{"compound": "WMoN2", "space_group": "P3m1, #156", "method": "GGA-PBE", "average volume per atom [Å³ per atom]": 11.9}
{"compound": "Pb2ZrHfO6", "space_group": "P4/mmm, #123", "method": "GGA-PBEsol", "remark": "doubtful", "hole effective mass (harmonic mean over directions) [m₀]": 1.610}
{"compound": "Hf2Ag", "space_group": "I4/mmm, #139", "system": "-1.5% biaxial strain in the (001) plane", "method": "CHGNet 0.3.0 (machine-learned potential)", "remark": "doubtful: it relaxed to a cell whose proportions differ from the given one's by over 8%", "average volume per atom [Å³ per atom]": 20.4}
{"compound": "RuNiPtAl2", "space_group": "I4mm, #107", "method": "r²SCAN", "density of states N(E) averaged over approximately EF ± 0.2 eV [states/eV per atom]": 1.089}
{"compound": "SnPbSSe", "space_group": "R3m, #160", "method": "DFT-LDA", "ΔHf [eV/atom]": -0.50}
{"compound": "Hf2CO2", "space_group": "I4/mmm, #139", "method": "PBE+D3(BJ)", "ΔHf [eV/atom]": -1.26}
{"compound": "PdNiSi2", "space_group": "P21, #4", "method": "TPSS", "density of states N(E) averaged over approximately EF ± 0.2 eV [states/eV per atom]": 0.302}
{"compound": "PtNi2PdGe2Si2", "space_group": "Pm, #6", "method": "GGA-PBEsol", "average volume per atom [Å³ per atom]": 13.9}
{"compound": "PbHgS2", "space_group": "R3m, #160", "method": "revPBE+D3(BJ)", "remark": "doubtful: it includes the strain energy of another functional's geometry", "ΔHf [eV/atom]": -0.39}
{"compound": "Hf3Nb5C2N6", "space_group": "Amm2, #38", "method": "PET-OMAD-S (machine-learned potential)", "average volume per atom [Å³ per atom]": 11.0}
{"compound": "Al4As3Sb", "space_group": "R3m, #160", "system": "at 8 GPa", "method": "SevenNet-0 (machine-learned potential)", "average volume per atom [Å³ per atom]": 22.5}
{"compound": "In2GaAlAs4", "space_group": "Pmm2, #25", "system": "+1.2% biaxial strain in the (010) plane", "method": "CHGNet 0.3.0 (machine-learned potential)", "E_strain [meV atom⁻¹]": 1.217, "average of the two in-plane principal stresses (tension taken as positive) [GPa]": 0.602}
{"compound": "alpha-cristobalite SiO2", "space_group": "P41212", "system": "+2% uniaxial strain along [001]", "method": "Tersoff (force field)", "average volume per atom [Å³ per atom]": 15.5, "observed": "unstrained SiO2 (P41212): volume 14.27 Å³/atom (diffraction)"}
{"compound": "TiGa", "space_group": "P4/nmm, #129", "system": "on the lattice of TiAl", "method": "WC", "density of states N(E) averaged over approximately EF ± 0.2 eV [states/eV per atom]": 0.926, "average vF [10⁵ m/s]": 2.692}
{"compound": "Sr2MnPtO6", "space_group": "P4/mmm, #123", "method": "PET-OMat-S (machine-learned potential)", "minimum optical phonon frequency ω_min at the Γ point (imaginary modes negative) [1/cm]": -258.7}
{"compound": "Bi4SSeTe4", "space_group": "C2/m, #12", "system": "at 4 GPa", "method": "PBE+D3(BJ)", "average volume per atom [Å³ per atom]": 28.8}
{"compound": "CdH2O2", "space_group": "P-3m1", "method": "r2SCAN+rVV10", "average volume per atom [Å³ per atom]": 9.7, "observed": "CdH2O2 (Cm): volume 9.85 Å³/atom (diffraction)"}
{"compound": "GaAlP2", "space_group": "R3m, #160", "method": "GGA-PBE", "VRH shear modulus G [GPa]": 49.07, "isotropic Young's modulus in the Voigt–Reuss–Hill (VRH) scheme [GPa]": 122.1, "single-crystal elastic constant C11 [GPa]": 153.8, "single-crystal elastic constant C12 [GPa]": 47.29, "single-crystal elastic constant C13 [GPa]": 37.85}
{"compound": "YIn4N5", "space_group": "C2/m, #12", "method": "GGA-PBEsol", "computed energy gap [eV]": 0.44}
{"compound": "SrMn2B2O6", "space_group": "I-42m, #121", "method": "r²SCAN", "largest atomic spin magnetic moment [μB]": 4.500}
{"compound": "GeO2", "space_group": "Pa-3", "system": "at 12 GPa", "method": "PBE0@PBE", "computed energy gap [eV]": 4.12, "observed": "GeO2 (rutile, P42/mnm) at ambient pressure: band gap 4.6 eV"}
{"compound": "Cu2H", "space_group": "C2/m, #12", "method": "GGA-PBE", "ΔHf [eV/atom]": 0.13}
{"compound": "BiAlO3", "space_group": "Pmm2, #25", "system": "at 12 GPa", "method": "GGA-PBE", "remark": "doubtful", "c-axis length [Å]": 5.176}
{"compound": "WMoTe4", "space_group": "P-6m2, #187", "system": "+2% biaxial strain in the (0001) plane", "method": "SCAN", "computed energy gap [eV]": 0.80}
{"compound": "TiTa2NbC4", "space_group": "P2/m, #10", "method": "PET-MAD-S 1.6 (machine-learned potential)", "ΔHf [eV/atom]": -0.83}
{"compound": "LaYV2O6", "space_group": "P4/mmm, #123", "method": "GGA-PBE", "ΔHf [eV/atom]": -2.78}
{"compound": "Co3TlN", "space_group": "Pm-3m, #221", "system": "no spin", "method": "r²SCAN", "density of states N(E) averaged over approximately EF ± 0.4 eV [states/eV per atom]": 1.227, "ΔE vs. the FM-initialized calculation [meV per Co atom]": 222.3}
{"compound": "Fe4CoPt5", "space_group": "P4/mmm, #123", "method": "DFT-LDA", "density of states N(E) averaged over approximately EF ± 0.2 eV [states/eV per atom]": 0.870, "spin polarization near the Fermi level [%]": -37.65, "largest atomic spin magnetic moment [μB]": 2.764}
{"compound": "yttrium tantalate", "space_group": "P21, #4", "method": "AM05", "electron band mass [m₀]": 1.56}
{"compound": "barium hydride fluoride", "space_group": "F-43m, #216", "method": "LAK", "bulk elastic modulus [GPa]": 46}
{"compound": "strontium selenogallate", "space_group": "Cccm, #66", "system": "+2.4% biaxial strain in the (010) plane", "method": "DFT-LDA", "hole effective mass (harmonic mean over directions) [m₀]": 0.664}
{"compound": "AgCuPdSn", "space_group": "F-43m, #216", "method": "GGA-PBEsol", "density of states N(E) averaged over approximately EF ± 0.2 eV [states/eV per atom]": 0.327, "average vF [10⁵ m/s]": 10.20}